C₄HfSi₂Ta (P3m1, #156) by PET-OMat-S (machine-learned potential) → volume 12.8 Å³ per atom
Br₂Cl₄Tl₂Zr (C2/m, #12) by r2SCAN+rVV10 → calculated max. energy gap near EF 3.281 eV, calculated occupied-unoccupied gap 3.281 eV
Cu₄PtTi (F4̄3m, #216) by DFT (PBEsol) → density of electronic states g(E) within roughly 0.4 eV on either side of the Fermi level 0.505 states/eV per atom, GH 77.87 GPa, isotropic Young's modulus in the Voigt–Reuss–Hill (VRH) scheme 206.0 GPa, C11 303.3 GPa, C12 138.4 GPa, C44 74.97 GPa
(1 0 0) TeTi₅ surface (Cmmm, #65), thickness t = 6.0 Å by r2SCAN+SOC → calculated band gap 0.00 eV
Cd2Hg2STe3 (R3m), (11-20) surface, 4.5 Å film by r2SCAN meta-GGA → average nearest-neighbour interatomic distance 2.656 Å, slab thickness d between the centres of the outermost atoms 2.984 Å, shortest interatomic distance d_min 2.472 Å
As₃Ca₂Mg₅N₂ (I4/mmm, #139), point defect V_Mg[0] (site 2 of 2), supercell size: 24 atoms by HSE12s → density of electronic states g(E) within roughly 0.4 eV on either side of the Fermi level 0.574 states/eV per atom
Ag2CuSbSe4 (I-42m) by HSE06 hybrid DFT (remark: doubtful: it includes the strain energy of another functional's geometry) → formation energy from the elements -0.20 eV/atom
BiO₆VZn₂ (P1̄, #2), point defect Ge_Bi, substituted fraction x = 1/4 by HSE06 hybrid DFT → energy of substitution 0.69 eV
GaMg₃Sn₄ (Pmmm, #47), point defect Si_Ga, substituted fraction x = 1/4 by r2SCAN meta-GGA → density of electronic states g(E) within roughly 0.4 eV on either side of the Fermi level 0.408 states/eV per atom
PdSn₂Zr₆ (P31m, #157), point defect V_Sn[0], supercell size: 27 atoms by DFT (PBEsol) → density of electronic states g(E) within roughly 0.4 eV on either side of the Fermi level 1.069 states/eV per atom
(1 1 0) GePtSn surface (F4̄3m, #216), thickness t = 6.6 Å by r2SCAN meta-GGA (remark: doubtful) → density of electronic states g(E) within roughly 0.2 eV on either side of the Fermi level 0.467 states/eV per atom
Rb2LaBiSe4 (P2/m), neutral Rb vacancy (site 2 of 2), 32-atom cell, from the pure elements by HSE06 hybrid DFT (remark: doubtful: it includes the strain energy of another functional's geometry) → defect formation energy 3.59 eV
Sc3PdGa2 (P4/mmm) by MS0 → density of electronic states g(E) within roughly 0.2 eV on either side of the Fermi level 0.396 states/eV per atom
CoSiV (R3̄m, #166) by DFT (PBEsol) → wavenumber of the lowest-lying optical phonon at the Brillouin zone centre (negative if imaginary) 187.1 cm⁻¹
(1 1 0) AlCrCu surface (P4/nmm, #129), thickness t = 8.3 Å by HSE12s → electron work function 4.97 eV
barium triselenide (BaSe₃) (Cmcm, #63), (0 0 1)-oriented surface, thickness t = 11.7 Å by HSE06 hybrid DFT → calculated direct band gap 1.510 eV [measured: bulk BaSe3 (P-421m): smallest direct gap = 1.7 eV (powder, optical absorption edge)]
(0001) Mo₄Ta₃ surface (R3̄m, #166), thickness t = 6.5 Å by PET-OMat-S (machine-learned potential) → surface energy γ 3.20 J/m^2
Ca₃Mg₇Zn₂ (C2/m, #12) by HSE06 hybrid DFT → density of electronic states g(E) within roughly 0.4 eV on either side of the Fermi level 0.491 states/eV per atom
Ir₆MnW (P6̄m2, #187) by DFT (PBEsol) (remark: not the ground state) → density of electronic states g(E) within roughly 0.4 eV on either side of the Fermi level 0.754 states/eV per atom, DOS spin polarization near EF 38.72 %, GH 185.6 GPa, isotropic Young's modulus in the Voigt–Reuss–Hill (VRH) scheme 473.2 GPa, highest zone-center phonon frequency of the computed cell 216.9 cm⁻¹, largest single-site spin moment (m_max) 2.575 μ_B
Br₂CdI₂Pb (C2/m, #12), two-dimensional crystal, 1-layer by r2SCAN+D3(BJ) → ionization energy 6.71 eV
SSc₄Se₃ (Cmmm, #65), point defect V_Se[0] (site 1 of 2), 32 atoms per supercell, pure elements as reference by HSE06 hybrid DFT (remark: doubtful: it includes the strain energy of another functional's geometry) → defect formation energy 3.91 eV
CdHg₃Mg₂O₆ (P1, #1) by MACE-MPA-0 (machine-learned potential) → speed of sound (shear waves, polycrystal) 1.758 km/s, θD from elastic constants 235.2 K
calcium iridate (CaIrO₃) (Cmcm, #63), point defect S_O (4-fold site), substituted fraction x = 1/18 by rVV10 (remark: doubtful: it includes the strain energy of another functional's geometry) → energy of substitution 3.19 eV
CHfNNb (P3m1, #156) by DFT (PBEsol) → bulk modulus B0 291 GPa
VRu2Ga (Fm-3m), (110) surface, 8.4 Å film by DFT-LDA → density of electronic states g(E) within roughly 0.2 eV on either side of the Fermi level 0.703 states/eV per atom
O₄Pb₃Sr (Pm3̄m, #221) by DFT (PBEsol) → GH 43.69 GPa, isotropic Young's modulus in the Voigt–Reuss–Hill (VRH) scheme 114.3 GPa, highest zone-center phonon frequency of the computed cell 228.7 cm⁻¹, Poisson's ratio (Hill) 0.307, longitudinal sound velocity vl (polycrystalline) 4.106 km/s, speed of sound (shear waves, polycrystal) 2.165 km/s
β-zirconium molybdate by MS0 (remark: doubtful: it includes the strain energy of another functional's geometry) → formation energy from the elements -2.49 eV/atom
Hf2MnRh (P4/mmm), (110) surface, 11.2 Å film by DFT (PBEsol) → average nearest-neighbour interatomic distance 2.688 Å, slab thickness d between the centres of the outermost atoms 9.059 Å, shortest interatomic distance d_min 2.621 Å
FeScZr₂ (P4mm, #99), point defect Ta_Zr (13-fold site), substituted fraction x = 1/16 by r2SCAN meta-GGA → unit-cell parameter a 3.167 Å, c lattice constant 7.751 Å, average distance from the impurity site to the 13 nearest atoms 2.959 Å, volumetric strain based on volume per atom -0.734 %
NbMnPd14 (P4/mmm), In substituting for Pd (site 1 of 5), 1 in 28 by SevenNet-l3i5 (machine-learned potential) → energy of substitution -1.73 eV
GST124 (GeSb₂Te₄) (R3m, #160), point defect Zn_Sb (site 1 of 2), substituted fraction x = 1/8 by r2SCAN+rVV10 (remark: doubtful) → energy of substitution -0.23 eV
GeSiC (Cm), (010) surface, 9.9 Å film by r2SCAN meta-GGA → average nearest-neighbour interatomic distance 1.794 Å, shortest interatomic distance d_min 1.378 Å